Calculations on Al$_4$NSb$_3$ (space group P$\bar{4}$m2) with DFT-LDA yield a volume of 22 Å³ per atom.

With DFT (PBEsol), we obtain for CuAl$_4$ (space group Ccce) (P = 2.5 GPa) a volume of 16 Å³ per atom.

With MACE-MPA-0 (machine-learned potential), we obtain for CsMoIn2F6 (space group Fm-3m) a volume of 23 Å³ per atom.

With PET-OMat-S+D3(BJ) (machine-learned potential), we obtain for W4S3Se5 (space group P3m1) (+3% biaxial strain in the (0001) plane) a volume of 20 Å³ per atom.

Calculations on BaSnNb$_2$O$_6$ (space group P4/mmm) with MACE-MPA-0 (machine-learned potential) yield a volume of 14 Å³ per atom.

With PET-OMat-S (machine-learned potential), we obtain for zinc blende MnN (space group F$\bar{4}$3m) a volume of 10 Å³ per atom.

With DFT (PBE), we obtain for Fe$_7$NiB$_4$ (space group Amm2) (P = 2.5 GPa) a volume of 9 Å³ per atom.

Calculations on Ta$_3$CN$_2$ (space group Imm2) with PET-MAD-S 1.6 (machine-learned potential) yield a volume of 12 Å³ per atom.

With DFT (PBEsol), we obtain for HfZr2NbO8 (space group P-4m2) (-1.5% biaxial strain in the (110) plane) a volume of 11 Å³ per atom.

With DFT-LDA, we obtain for C54-TiSi$_2$ (+2.4% uniaxial strain parallel to [100]) a volume of 14 Å³ per atom. As measured, unstrained TiSi2 (Fddd) has a volume of 14.14 Å³/atom (diffraction).

With r2SCAN meta-GGA, we obtain for VNb2TaO8 (space group Cmm2) (-1.5% biaxial strain in the (001) plane) a volume of 11 Å³ per atom.

With PET-OMAD-S (machine-learned potential), we obtain for CsCu$_2$Br$_3$ (space group Cmcm) a volume of 28 Å³ per atom. In the lab, it shows a volume of 29.52 Å³/atom (diffraction).

Calculations on GaAlS$_3$ (space group R32) with DFT (PBE) yield a volume of 18 Å³ per atom.

With DFT (PBE), we obtain for Cd$_2$In$_3$GaO$_8$ (space group R$\bar{3}$m) ((0001) biaxial strain, ε = -0.8%) a volume of 14 Å³ per atom.

Calculations on SiPdGe (space group P4/nmm) with DFT (PBE) yield a volume of 17 Å³ per atom.

Calculations on 2H-SiC (initially wurtzite) with PBE+D3(BJ) yield a volume of 10 Å³ per atom. Experimentally, SiC (P63mc) has a volume of 10.34 Å³/atom (diffraction).